Formula	Space group	Method	Remark	Formation energy [eV/atom]	measured
orthorhombic NiB	Pnma, no. 62	PBE	doubtful: it includes the strain energy of another functional's geometry	-0.2	NiB (Cmcm): formation enthalpy -46 kJ/mol (quoted from thermochemical reference data)
monoclinic Ca₃Mn₂Zn₂As₄	C2/m, no. 12	PBE	-	-0.5	-
cubic Cd₃GaC	Pm-3m, no. 221	PET-OMat-S (machine-learned potential)	-	0.7	-
trigonal Ta₂NbCN₂	P3m1, no. 156	r2SCAN	doubtful: it includes the strain energy of another functional's geometry	-1.0	-
monoclinic MnNbF₇	P2₁/m, no. 11	PBE+U	-	-3.2	-
trigonal CoPdNi	P3m1, no. 156	PW91	doubtful: it includes the strain energy of another functional's geometry	0.1	-
monoclinic YScTa₂O₈	C2, no. 5	r2SCAN	doubtful: it includes the strain energy of another functional's geometry	-3.5	-
tetragonal Ni₃Ag₃Sb₂	P4mm, no. 99	PBEsol	-	0.0	-
rhombohedral Li₄Fe₃CoO₈	R-3m, no. 166	vdW-DF-C09	doubtful: it includes the strain energy of another functional's geometry	-1.7	-
La3LuO6	Cm	r2SCAN	-	-3.7	-
AlB2-type ZrB₂	-	BLYP	-	-0.9	formation enthalpy -322.59 kJ/mol (298 K)
rhombohedral PbSiSb₂	R3m, no. 160	rev-vdW-DF2	-	0.3	-
hexagonal MoSeTe	P-6m2, no. 187	rev-vdW-DF2	-	-0.4	-
GeSi4C5	I-4	LDA	-	-0.1	-
tetragonal HfZr₂SnO₈	P-4m2, no. 115	PBE	doubtful: it includes the strain energy of another functional's geometry	-2.9	-
HfTiGe2	Cmmm	PET-OMAD-S (machine-learned potential)	-	-0.5	-
tetragonal HfZrO₄	P-4m2, no. 115	BLYP	-	-3.6	-
orthorhombic MgVPBr	Pmm2, no. 25	MACE-MPA-0 (machine-learned potential)	-	-0.4	-
NaMnHfF7	Cmcm	PBE+U	-	-3.6	-
hexagonal SiAl₂	P6₂22, no. 180	PET-OMat-S (machine-learned potential)	-	0.2	-
orthorhombic TaNb₃N₄	Pmm2, no. 25	PBEsol	-	-1.4	-
orthorhombic Pb₂TiSnO₆	Pmm2, no. 25	PBE	-	-1.8	-
AlRe3	R-3m	PBEsol	-	0.1	-
Cs2SeBr6	Fm-3m	SCAN	doubtful: it includes the strain energy of another functional's geometry	-1.2	-
BaMgFeH6	F-43m	PBEsol	-	-0.3	-
tetragonal InNaO	P-42m, no. 111	PBE	doubtful: it includes the strain energy of another functional's geometry	-0.7	-
trigonal LaAlO₃	P3m1, no. 156	PBE	-	-2.8	La2Al2O6 (R-3c): formation enthalpy -3588 kJ/mol (298 K)
orthorhombic HfTi₃O₈	C222, no. 21	PBEsol	-	-3.3	-
Ge3Si2C3	P3m1	PET-OMat-S (machine-learned potential)	-	0.4	-
monoclinic Ta₂TiCN₂	Cm, no. 8	SevenNet-l3i5 (machine-learned potential)	-	-0.9	-
trigonal MoReS₃Se	P3m1, no. 156	PBE+D3(BJ)	-	-0.6	-
monoclinic RuFeTe₄	P2/m, no. 10	r2SCAN	-	-0.2	-